crystal  symmetry  system  method  remark  result  experiment
Y2NiZn  -  (110) film, about 10 Å thick, with Sc for the outermost Y  HSE  -  density of states within about 0.2 eV of the Fermi level 0.605 states/eV per atom  -
CaMnF6  R-3  Cu substituting for Ca, 1 in 4  LDA  doubtful: it includes the strain energy of another functional's geometry  substitution energy 8.56 eV  -
D019 Mg3Y  P63/mmc  Mn substituting for Mg, 1 in 18  r²SCAN  -  substitution energy 0.37 eV  -
BaMgF₄ (barium magnesium fluoride)  Cmcm, no. 63  (010) surface plane, 21.6 Å film  HISS+SOC  -  calculated smallest direct gap 9.773 eV  bulk BaMgF4 (Cmc21): optical gap 9.5 eV (absorption onset from transmission and excitation spectra)
ordered NbMoS₃.₅Se₀.₅  P3m1, no. 156  As atom occupying a S lattice site (site 1 of 7), 1 in 21  BEEF-vdW  -  density of states within about 0.4 eV of the Fermi level 0.403 states/eV per atom  -
(101̄0) intermetallic Ti₃Co₂Cu surface  P3̄m1, no. 164  10.9 Å film  BEEF-vdW  doubtful  work function 3.99 eV  -
Hf₂NbC₃ (hafnium niobium carbide)  P3̄m1, no. 164  -  rev-vdW-DF2  -  density of states within about 0.4 eV of the Fermi level 0.251 states/eV per atom  -
CdI2-type NiO₂  -  -  HSE06+D3  -  calculated widest gap near the Fermi level 2.686 eV; calculated gap between filled and empty levels 2.686 eV  -
(010) N₂OZr₂ surface  C2/m, no. 12  8.5 Å film  r²SCAN  -  ionization energy 4.70 eV  -
Pd₅S₂ (palladium sulfide)  P1̄, no. 2  Cu atom occupying a Pd lattice site (10-fold site), 1 in 20  vdW-DF3-opt1  doubtful: it includes the strain energy of another functional's geometry  substitution energy 0.10 eV  -
ordered Hf₀.₈Ti₀.₂S₀.₂Se₁.₈  Cm, no. 8  nanosheet, 1 layer  HSEsol  -  ionization energy 6.05 eV  -
BaFeIO₆  P312, no. 149  -  r²SCAN+rVV10  not the ground state  net magnetic moment 0.56 μB/atom  -
Br₃Ca₃Sb  Pm3̄m, no. 221  neutral Sb vacancy, 28-atom cell, from the pure elements  HSE  doubtful: it includes the strain energy of another functional's geometry  formation energy 4.32 eV  -
NaRhSe₂ (sodium rhodium selenide)  R3̄m, no. 166  (112̄0) surface plane, 3.8 Å film  TM  -  work function 4.19 eV  -
enargite-type Cu₃S₄Sb  -  Si atom occupying a S lattice site (site 3 of 3), 1 in 16  GGA-PBEsol  -  density of states within about 0.4 eV of the Fermi level 0.395 states/eV per atom  -
BaNiAuP  P4/nmm  (100) surface, 7.7 Å film  r²SCAN  -  density of states within about 0.2 eV of the Fermi level 0.702 states/eV per atom  -
BaAu11Zn  P-1  neutral N interstitial, 26-atom cell, from the pure elements  PET-OMAD-S (machine-learned potential)  -  formation energy 2.21 eV  -
MgTi₄S₈ (magnesium titanium sulfide)  R3̄m, no. 166  Cl atom occupying a S lattice site (3-fold site), 1 in 32  r²SCAN  -  substitution energy -0.72 eV  -
paramelaconite (Cu₄O₃)  -  N atom occupying an O lattice site (site 1 of 2), 8.33% N  HSE  doubtful  net spin moment of the cell 1 μB; largest spin moment on one atom 0.681 μB  -
intermetallic WPt₃Cu₂  P4/mmm, no. 123  -  PET-OMat-S (machine-learned potential)  -  volume 14.4 Å³/atom  -
ordered FeAsSb₀.₅P₀.₅  C2/m, no. 12  -  r²SCAN  -  formation energy -0.09 eV/atom  -
Mg2Sc6N  Fm-3m  -  GGA-PBEsol  -  formation energy -0.47 eV/atom  -
(010) Cd₂HgSeTe₂ surface  Cm, no. 8  9.0 Å film  HSE  -  surface energy 0.20 J/m2  -
GeNiRu₃Si₂Zr₂  Amm2, no. 38  -  r²SCAN  -  density 8.222 g/cm³; mean distance to the nearest neighbour 2.494 Å; lattice constant a 3.823 Å; lattice constant b 10.72 Å; lattice constant c 6.636 Å; mean distance from Si to its 9 nearest neighbours 2.619 Å  -